Calculated properties

[DFT (LDA)] ordered Hf0.25Ti0.75N [Cmmm] (remark: doubtful: it includes the strain energy of another functional's geometry): enthalpy of formation = -2.12 eV atom⁻¹
[PET-OMAD-S (machine-learned potential)] ordered In0.5Al0.5P0.5As0.5 [P3m1]: enthalpy of formation = -0.31 eV atom⁻¹
[LAK] SrSc2TiO6 [R3] (remark: doubtful: it includes the strain energy of another functional's geometry): enthalpy of formation = -3.56 eV atom⁻¹
[PET-OMAD-S (machine-learned potential)] HfSrSb2Te2 [P4mm]: enthalpy of formation = -0.78 eV atom⁻¹
[DFT (PBEsol)] LiCu2P2 [I4/mmm]: enthalpy of formation = -0.36 eV atom⁻¹
[vdW-DF] AlPt2 [P6_3/mmc] (remark: doubtful: it includes the strain energy of another functional's geometry): enthalpy of formation = -0.79 eV atom⁻¹; vs experiment: AlPt2 (Pmma): formation enthalpy -264 kJ/mol (quoted from the de Boer 1988 and Pretorius 1991 compilations)
[DFT (LDA)] TaIrSi2 [Pmc21]: enthalpy of formation = -0.36 eV atom⁻¹
[DFT (LDA)] ZrWC [Pm] (remark: doubtful: it includes the strain energy of another functional's geometry): enthalpy of formation = -0.02 eV atom⁻¹
[DFT (PBE)] InBiO2Te [I4mm]: enthalpy of formation = -0.91 eV atom⁻¹
[DFT (PBEsol)] ZnGe4S5 [I4/mmm]: enthalpy of formation = -0.32 eV atom⁻¹
[MACE-MPA-0 (machine-learned potential)] Al2NiNb [I-4m2]: enthalpy of formation = -0.30 eV atom⁻¹
[WC] MoTiN [P3m1] (remark: doubtful: it includes the strain energy of another functional's geometry): enthalpy of formation = -0.99 eV atom⁻¹
[WC] GaB3SbN3 [R3m] (remark: doubtful: it includes the strain energy of another functional's geometry): enthalpy of formation = -0.39 eV atom⁻¹
[MACE-MPA-0 (machine-learned potential)] Sn2ZnCaLi4 [R-3m]: enthalpy of formation = -0.37 eV atom⁻¹
[DFT (PBEsol)] MgVPI [P4/mmm] (remark: doubtful: it includes the strain energy of another functional's geometry): enthalpy of formation = -0.09 eV atom⁻¹
[vdW-DF-cx] TaNbN2 [Amm2] (remark: doubtful: it includes the strain energy of another functional's geometry): enthalpy of formation = -1.60 eV atom⁻¹
[DFT (PBEsol)] ordered Cd0.5Zn0.5S [R3m]: enthalpy of formation = -0.72 eV atom⁻¹
[DFT (PBE)] ZnZr4GeC2 [P-6m2]: enthalpy of formation = -0.72 eV atom⁻¹
[DFT (r2SCAN)] ordered InP0.75As0.25 [Cm] (remark: doubtful: it includes the strain energy of another functional's geometry): enthalpy of formation = -0.38 eV atom⁻¹
[PBE+U] VBa3LiO6 [R-3c]: enthalpy of formation = -2.81 eV atom⁻¹
[DFT (r2SCAN)] AlAgO2 [R-3m] (remark: doubtful: it includes the strain energy of another functional's geometry): enthalpy of formation = -2.12 eV atom⁻¹
[PET-MAD-S 1.6 (machine-learned potential)] ZrMoC [P31m]: enthalpy of formation = -0.49 eV atom⁻¹
[WC] AlGa2N3 [P3m1] (remark: doubtful: it includes the strain energy of another functional's geometry): enthalpy of formation = -1.06 eV atom⁻¹
[PBE+U] GdRhZn [Pnma]: enthalpy of formation = -0.66 eV atom⁻¹
[MACE-MPA-0+D3(BJ) (machine-learned potential)] BiScO2Se [I4mm]: enthalpy of formation = -2.10 eV atom⁻¹
[PBE+D3(BJ)] AlB5P6 [Amm2]: enthalpy of formation = 0.15 eV atom⁻¹
[PET-OMat-S (machine-learned potential)] SnMoS4 [P3m1] (remark: doubtful: it includes the strain energy of another functional's geometry): enthalpy of formation = -0.38 eV atom⁻¹
[vdW-DF] Pd3Fe [I4/mmm] (remark: doubtful: it includes the strain energy of another functional's geometry): enthalpy of formation = -0.10 eV atom⁻¹; vs experiment: Pd3Fe (Pm-3m): formation enthalpy -63.99 kJ/mol, or -0.1658 eV/atom (high-temperature direct synthesis calorimetry)
[PET-OMat-S (machine-learned potential)] ordered Hg0.5Zn0.5Te0.25Se0.75 [Fmm2]: enthalpy of formation = -0.40 eV atom⁻¹
[PBE+D3(BJ)] GaBAsSb [R3m]: enthalpy of formation = 0.09 eV atom⁻¹
[DFT (r2SCAN)] ZrTi5N4O6 [Cm] (remark: doubtful: it includes the strain energy of another functional's geometry): enthalpy of formation = -2.65 eV atom⁻¹
[DFT (r2SCAN)] BiVO4 [Cmmm]: enthalpy of formation = -1.80 eV atom⁻¹